Calculated properties

According to r2SCAN+rVV10, hexagonal Zr5BSb3 (#193) has a mass density of 7.72 g/cm^3, an energy above the convex hull of competing phases of -15 meV per atom, an atomisation energy per atom of 5.88 eV/atom and a N(EF) of 0.32 per eV per atom.

At the r2SCAN level, rhombohedral Ni2Sc3As2 (#166) shows a mass density of 5.28 g/cm^3, an atomisation energy per atom of 4.87 eV/atom and a N(EF) of 0.297 per eV per atom.

According to r2SCAN+rVV10, infinite-layer CuCaO2 has a bulk modulus B0 of 142 GPa. Experimentally, it has a bulk modulus of 96 GPa.

At the HSEsol level, orthorhombic CuNaS (#62) shows a magnetization M of 0.00 μB/atom.

According to r2SCAN, trigonal Lu4PbRbTe4 (#164) has a ΔEf of -1.20 eV/atom.

According to r2SCAN+rVV10, Ag4AuSbTe4 (Cc) has a magnetization M of 0.00 μB/atom.

At the the RPA on formation and cohesion (on PBEsol's orbitals) level, CaPtIn (Pnma) (remark: from fcc In) shows a random-phase-approximation (RPA) formation energy of -0.85 eV/atom.

At the PBEsol, at 300 K with vibrations level, tetragonal PbPt7PdRu (#139) shows a finite-temperature volume V at 300 K (DFT-PBEsol, vibrations included) of 15.64 Å³/atom.

At the the RPA on formation and cohesion (on PBEsol's orbitals) level, monoclinic titanium(IV) nitride (Ti3N4) (#12) shows a RPA atomization energy per atom of 6.02 eV/atom.

According to r2SCAN+U, monoclinic UCaF6 (#11) (remark: the magnetic order is undecided) has a magnetization M of 0.00 μB/atom.

At the r2SCAN level, rhombohedral SnNi2Ca (#166) shows a mass density of 6.56 g/cm^3, an energy above the convex hull of competing phases of 91 meV per atom, an atomisation energy per atom of 3.95 eV/atom and a N(EF) of 0.41 per eV per atom.

At the r2SCAN level, MnFeCo4Si2 (P4/mmm) shows a magnetization M of 1.38 μB/atom. In the lab, Co2Fe0.5Mn0.5Si (alloy, Heusler, Fm-3m) shows a saturation moment per atom of 1.38 μB (epitaxial film, low temperature, SQUID magnetometry).

According to r2SCAN+rVV10, TlInI2 (Pmma) has a cell volume per atom of 37.2 Å³/atom.

According to r2SCAN, tetragonal Au4AgRb4Cs (#123) has a calculated electronic band gap of 0.00 eV.

At the DD-r2SCANH with spin-orbit coupling level, tetragonal AlGaZnTe4 (#82) shows a calculated electronic band gap of 1.67 eV.

According to PBE, cubic IrRhTi6 (#200) has a ΔEf of -0.49 eV/atom.